Formula; Symmetry; System; experiment; Method; Remark; Result
WMoO6; P4mm; -2% biaxial strain in the (001) plane; -; DFT (LDA); -; "elastic strain energy 15.29 meV/atom; ⟨σ_∥⟩ (tension positive) -8.632 GPa"
monoclinic scandium aluminate (ScAlO₃); C2/c; -; -; DFT-PBE; -; direction-averaged hole mass m_h (harmonic mean) 0.937 m_0
monoclinic CoFe₃B₄; Pc; -; -; DFT-PBEsol; -; E_form -0.43 eV atom⁻¹
hexagonal CuSc₂S₃Se; P6̄m2; +0.75% uniaxial strain along [11-20]; -; PBE+D3(BJ); -; "density of electronic states g(E) within roughly 0.2 eV on either side of the Fermi level 0.326 states/eV per atom; spin polarization near the Fermi level -44.95 %; largest single-site spin moment (m_max) 0.152 μB; elastic strain energy 0.284 meV/atom; axial stress under uniaxial loading (tensile positive) 0.634 GPa"
MoSeTe; -; ultrathin sheet, +1.5% uniaxial strain in its plane, at right angles to a shortest lattice vector; -; DFT-PBE; -; conduction-band effective mass 0.59 m_0
tetragonal Nb₂BiGe₂Sb; P4mm; -; -; DFT-PBEsol; -; mean atomic volume 19.3 Å^3/atom
cubic CSiO₄; F4̄3m; -; -; DFT-PBEsol; -; "lowest Γ-point phonon frequency excluding acoustic modes (imaginary reported as negative) -210.3 cm^-1; average high-frequency dielectric constant 2.327; polarization-averaged long-wavelength refractive index 1.526; extraordinary minus ordinary refractive index 0.000"
tetragonal SnNb₃S₈; P4̄m2; -; -; DFT-PBE; doubtful; density of electronic states g(E) within roughly 0.4 eV on either side of the Fermi level 0.704 states/eV per atom
monoclinic Al₅GaAs₆; Cm; -; -; DFT-PBEsol; -; mean atomic volume 22.9 Å^3/atom
hexagonal Cd₂MgS₃; P6₃mc; at 4.5 GPa; -; DFT (LDA); -; mean atomic volume 22.3 Å^3/atom
orthorhombic WNbO₄; Cmmm; -; -; DFT-PBEsol; -; E_form -2.29 eV atom⁻¹
silicon (Si); -; ultrathin sheet; -; DFT-PBEsol; -; workfunction 4.65 eV
cubic SnAuAg₂; Fm3̄m; on the lattice of Ag2NiSn; -; DFT-r2SCAN; -; "density of electronic states g(E) within roughly 0.2 eV on either side of the Fermi level 0.235 states/eV per atom; mean magnitude of the group velocity on the Fermi surface 12.49 10⁵ m/s"
orthorhombic Y₂NBr₃; Ibam; at 3 GPa; -; WC; -; computed E_g (direct) 2.870 eV
tetragonal AgInF₂Cl₂; P4mm; -; -; PBE+D3(BJ); -; density of electronic states g(E) within roughly 0.2 eV on either side of the Fermi level 0.187 states/eV per atom
rhombohedral MnCdSe₂; R3m; -; -; DFT-PBE; not the ground state; mean atomic volume 27.7 Å^3/atom
L10 NiCu; -; +3% uniaxial strain along [100], other dimensions held; -; DFT-PBEsol; without LO-TO splitting; highest phonon wavenumber at q = 0 (without LO–TO splitting) 272 cm^-1
8H-zinc(II) sulfide; -; -0.75% uniaxial strain along [0001]; unstrained ZnS (8-layer polytype, P63mc): volume 19.71 Å³/atom (diffraction); SevenNet-0 (machine-learned potential); -; mean atomic volume 20.2 Å^3/atom
MoVS₂Se₂; -; ultrathin sheet; -; DFT-PBEsol; -; density of electronic states g(E) within roughly 0.2 eV on either side of the Fermi level 0.468 states/eV per atom
cubic NiVSi; F4̄3m; -; -; DFT (LDA); -; net magnetization 0.24 μ_B/atom
Al2NP; P3m1; +2% biaxial strain in the (0001) plane, other dimensions held; -; DFT (LDA); -; "elastic strain energy 9.243 meV/atom; ⟨σ_∥⟩ (tension positive) 5.123 GPa"
antimony (Sb); -; ultrathin sheet; -; DFT-PBEsol; -; "nearest-neighbor distance averaged over all atoms 2.820 angstrom; thickness between the outermost atoms 2.791 angstrom; a-axis lattice constant 4.347 angstrom; b 4.686 angstrom; average of the 3 shortest interatomic distances from the Sb site 2.884 angstrom"
CdSnO₂; -; ultrathin sheet; -; HSE06@PBE; doubtful; electron affinity 1.94 eV
rhombohedral Ni₃IrSi₄; R3; -; -; DFT (LDA); -; density of electronic states g(E) within roughly 0.2 eV on either side of the Fermi level 0.290 states/eV per atom
monoclinic Ti₆CN₅; C2/m; +2% biaxial strain in the (100) plane; -; DFT-r2SCAN; -; "distance from nitrogen to the furthest atom in its first coordination sphere 2.206 angstrom; out-of-plane strain ε_⊥ for the (100) orientation -1.151 %"
orthorhombic AgNi₃; Cmmm; -; -; MACE-MPA-0 (machine-learned potential); -; bulk modulus K 160 GPa
BaSrTi2O6; P4/mmm; -; -; DFT-PBEsol; -; mean atomic volume 12.2 Å^3/atom
zinc-blende SnC; F-43m; -; -; DFT (LDA); -; mean atomic volume 15.6 Å^3/atom
β-tin(IV) nitride; -; -; Sn3N4 (γ, spinel, Fd-3m): density 7.42 g/cm³; DFT (LDA); doubtful; ρ 6.027 g cm⁻³
trigonal Si₂SeCTe₅; P3m1; at 2 GPa; -; rev-vdW-DF2; -; "a-axis lattice constant 3.907 angstrom; unit-cell parameter c 16.02 angstrom; ρ 6.159 g cm⁻³; nearest-neighbor distance averaged over all atoms 2.707 angstrom; shortest Te–neighbor distance in the first coordination shell 2.469 angstrom; distance from tellurium to the furthest atom in its first coordination sphere 2.996 angstrom"
tetragonal Nb₂Se₅; I4/mmm; at 7.5 GPa; -; DFT-PBEsol; -; mean atomic volume 24.1 Å^3/atom
rhombohedral PbGeSi₄N₈; R3m; -; -; PET-OMAD-S (machine-learned potential); -; E_form -0.43 eV atom⁻¹